Calculated properties

Calculations on MoTcBr7 (C2/m) with r2SCAN+rVV10 yield a cell volume per atom of 26 Å^3/atom. With DFT-r2SCAN, we obtain for La1 N5 Zr3 (Cm) a cell volume per atom of 14 Å^3/atom. Calculations on PdInF5 (C2) with DFT-r2SCAN yield a cell volume per atom of 14 Å^3/atom. With DFT-r2SCAN, we obtain for FePd2Te2 (P21/m) a cell volume per atom of 21 Å^3/atom. Calculations on BaZnSbTe4 (P21/c) with DFT-r2SCAN yield a cell volume per atom of 38 Å^3/atom. With r2SCAN+rVV10, we obtain for C1 F8 Sn1 (Pc) a cell volume per atom of 13 Å^3/atom. Calculations on CuZrO3 (Pc) with DFT-r2SCAN yield a cell volume per atom of 11 Å^3/atom. Calculations on Cu5 O4 Y1 (P2/c) with r2SCAN+rVV10 yield a cell volume per atom of 14 Å^3/atom. Calculations on Ba1 Ca1 Sn1 (Pnma) with DFT-r2SCAN yield a cell volume per atom of 38 Å^3/atom. Calculations on NiN (F-43m) with DFT-r2SCAN yield a cell volume per atom of 10 Å^3/atom. With DFT-r2SCAN, we obtain for Sr1 Te2 Zn1 (P42/mmc) a cell volume per atom of 31 Å^3/atom. Calculations on FeGeF7 (P42/mmc) with r2SCAN+U+rVV10 yield a cell volume per atom of 16 Å^3/atom. Calculations on LaCu3O6 (P21/m) with DFT-r2SCAN yield a cell volume per atom of 12 Å^3/atom. With r2SCAN+rVV10, we obtain for Mo1 Nb2 O7 (P21/c) a cell volume per atom of 12 Å^3/atom. With DFT-r2SCAN, we obtain for Mg1 O6 Y2 Zr1 (R3) a cell volume per atom of 13 Å^3/atom. Calculations on As1 Ba1 Na1 O4 (P3m1) with DFT-HSE06 yield a cell volume per atom of 15 Å^3/atom. With DFT-r2SCAN, we obtain for Cr1 Ni1 Si2 (P4/mmm) a cell volume per atom of 11 Å^3/atom. With DFT (LDA), we obtain for ThPH (P63/mmc) a cell volume per atom of 17 Å^3/atom. Calculations on Rh2 S5 Zr1 (P-3m1) with r2SCAN+rVV10 yield a cell volume per atom of 20 Å^3/atom. Calculations on YScO2(O2) (P-1) with DFT-r2SCAN yield a cell volume per atom of 12 Å^3/atom. Calculations on MnAl5 (P-62m) with DFT-r2SCAN yield a cell volume per atom of 15 Å^3/atom. Calculations on In1 Sb1 Te1 Zn1 (R3m) with r2SCAN+rVV10 yield a cell volume per atom of 31 Å^3/atom. Calculations on Mg1 Mo2 Se6 W1 (P-1) (ISPIN = 1) with r2SCAN+rVV10 yield a cell volume per atom of 21 Å^3/atom. Calculations on La2 Ni1 S6 Zn1 (P21) with r2SCAN+rVV10 yield a cell volume per atom of 20 Å^3/atom. With r2SCAN+U, we obtain for Ni2 O5 Y2 (P21) a cell volume per atom of 12 Å^3/atom. Calculations on Mn3 Nb2 V1 (P63/mmc) with DFT-r2SCAN yield a cell volume per atom of 15 Å^3/atom. With DFT-r2SCAN, we obtain for FeRe2N3 (P4/mmm) a cell volume per atom of 11 Å^3/atom. Calculations on Ag5 O4 P1 (Pmn21) with r2SCAN+rVV10 yield a cell volume per atom of 14 Å^3/atom. With DFT-r2SCAN, we obtain for CuMgOF2 (P1) a cell volume per atom of 11 Å^3/atom. With DFT-r2SCAN, we obtain for WNF (I41/a) a cell volume per atom of 12 Å^3/atom. Calculations on copper metagermanate (Pnma) with r2SCAN+U yield a cell volume per atom of 11 Å^3/atom. In experiments on CuGeO3 (Pmma), the volume is 11.98 Å³/atom (diffraction). Calculations on Zr6AlGe (F4132) with DFT-r2SCAN yield a cell volume per atom of 21 Å^3/atom.